formula, symmetry, case, method, remark, result, lab value
ZrSnO₄, P3̄m1, "(0001) biaxial strain, ε = -0.75%", PBE+D3(BJ), -, E(ε) − E(0) 2.108 meV atom⁻¹; mean biaxial stress (tension positive) -3.025 GPa, -
PbMgSe₂, R3m, -, rev-vdW-DF2, -, volume 29.1 Å³ per atom, -
Sc₃Mn₃Ge₂Si, P6̄2m, -, PBE, -, volume 16.1 Å³ per atom, -
Ni2Zn2SbAs, P4mm, -1% uniaxial strain along [001], PBEsol, -, density of states N(E) averaged over approximately EF ± 0.2 eV 0.402 states/eV per atom; E(ε) − E(0) 0.480 meV atom⁻¹; uniaxial stress σ (positive in tension) -1.389 GPa, -
Zr₂S₃Se, P3m1, -, PET-OMat-S+D3(BJ) (machine-learned potential), without LO-TO splitting, highest optical phonon frequency at Γ 340 cm⁻¹, -
Y₂GaN₃, P3m1, -, SCAN, doubtful: it includes the strain energy of another functional's geometry, ΔHf -1.23 eV per atom, -
TiC, P6₃mc, -, PBE, -, volume 11.9 Å³ per atom, TiC (Fm-3m): volume 10.13 Å³/atom (diffraction)
PbHfO₃, Amm2, -, SevenNet-0 (machine-learned potential), -, ΔE relative to Pm3̄m -29.63 meV atom⁻¹, -
HfTi₃Si₄, Pmmm, "(010) biaxial strain, ε = +1%", PBEsol, -, largest Hf–ligand distance in the first coordination shell 2.877 Å; strain perpendicular to the (010) plane -1.491 %, -
La₄Y₂O₉, C2/m, -, PBEsol, -, volume 15.0 Å³ per atom, -
RhCuAl₄, I422, -, rSCAN, -, calculated bandgap energy 0.00 eV, -
TiAgCu₂, Fm3̄m, -, PET-OMat-S (machine-learned potential), without LO-TO splitting, highest optical phonon frequency at Γ 234 cm⁻¹, -